Within PBEsol, MgLi₂SiSe₄ [I-42m, no. 121] is found to have a θ_D from elastic constants of 237.6 K.

As measured, TiCo (Pm-3m) has a Debye temperature of 400 K (from elastic constants, quoted from Siethoff). B2 TiCo was studied in r2SCAN, where its θ_D from elastic constants equals 508.1 K.

Within PBEsol, TaHg₃ [P-6m2, no. 187] (using the TaAu₃ cell parameters) is found to have a θ_D from elastic constants of 228.0 K.

Measurements on TaPtSi (Pnma) find a Debye temperature of 318 K (polycrystal, calorimetric, low-temperature specific heat). Within PBEsol, TaPtSi [Pnma, no. 62] is found to have a θ_D from elastic constants of 320.2 K.